First-principles data

According to an estimate of Ce³⁺'s light (PBEsol ΔSCF and a learned potential's force constants, scaled to measurement), monoclinic KLiGdF5 (P2_1/c) has an estimated Ce³⁺ 5d→4f emission energy of 3.90 eV.
At the r2SCAN level, the (111) face of tetragonal Co3Rh3Al2 (P4/mmm) shows a surface energy γ of 2.4 J/m².
According to PBEsol, monoclinic NaSr2Si2PN6 (P2_1/c) has a net spin moment of 0.0 μB/atom.
According to r2SCAN, perovskite CdVO3 (Pnma) has a modulus of elasticity in shear of 88 GPa and a Young modulus of 233 GPa.
According to r2SCAN, tetragonal Ta3Co2Sb2 (I4/mmm) has a D_calc of 11.20 g cm⁻³, an energy relative to competing phases of 228 meV/atom, an energy of cohesion of 5.52 eV atom⁻¹ and an electronic DOS g(EF) of 0.51 per eV per atom.
According to r²SCAN+rVV10, tetragonal Al4BiSb3 (I-42m) has a bulk modulus B0 of 55 GPa.
At the r2SCAN level, rhombohedral W2Ni3Si (R-3m) shows a modulus of elasticity in shear of 162 GPa and a Young modulus of 411 GPa.
At the r2SCAN level, rhombohedral Pb4Ir3WO14 (R-3m) shows a volume per atom of 13 A^3/atom.
At the HSE06 level, triclinic Ba3PdV4(PO4)8 (P1) shows an E_f of -2.5 eV atom⁻¹.
According to PBEsol, RbZr6O12 (R-3) has a volume per atom of 15 A^3/atom.
According to r2SCAN, orthorhombic LaInTiO5 (Pnma) has a net spin moment of 0.0 μB/atom.
According to RPBE, the (10-14) face of rhombohedral ordered Hf0.5Zr0.5C (R-3m) (slab: large) has a RPBE-calculated fluorine adsorption energy ΔE_F* of -0.69 eV.
According to r2SCAN, tetragonal RbHfTa16Bi2 (P4mm) has a bulk modulus B0 of 122 GPa.
According to r2SCAN, the (331) face of cubic DyPaO4 (Fd-3m) has a surface energy γ of 1.3 J/m².
At the r2SCAN level, YMgBePN4 (I-4) shows an E_f of -1.3 eV atom⁻¹.
According to r2SCAN, the (110) face of cubic La3Y2Al3O12 (Ia-3d) has a surface energy γ of 1.9 J/m².